DFT results

Compound, Space group, System, lab value, Method, Result
ordered BeSe0.25S0.75, P-43m, -, -, PBEsol, bulk elastic modulus 92 GPa
MgO3Zn2, I4/mmm, -0.75% strain applied along the [001] axis, -, PBEsol, lattice parameter a 3.017 angstrom; cell length c 12.63 angstrom; ρ 5.867 g cm⁻³; mean nearest-neighbour distance 2.102 angstrom; minimum first-shell coordination distance d_min of O 2.094 angstrom; largest O–ligand distance in the first coordination shell 2.133 angstrom
WTaC, R3m, -, -, r2SCAN, formation energy -0.27 eV/atom
HfTaC, R3m, -, -, PBEsol, calculated band-gap energy 0.00 eV
AlAs2In2Sb, I-4m2, -, -, PBEsol, atomic volume 28.2 Å3/atom
rock-salt MgS, Fm-3m, -, -, PBEsol, average electron effective mass 0.34 m_0
Mg2Si, Fm-3m, -1% biaxial strain in the (110) plane, unstrained Mg2Si (Fm-3m): volume 21.34 Å³/atom (diffraction), PET-OMAD-S (machine-learned potential), atomic volume 20.7 Å3/atom
HfTa3Al2C2, P3m1, -, -, PET-OMat-S (machine-learned potential), bulk elastic modulus 173 GPa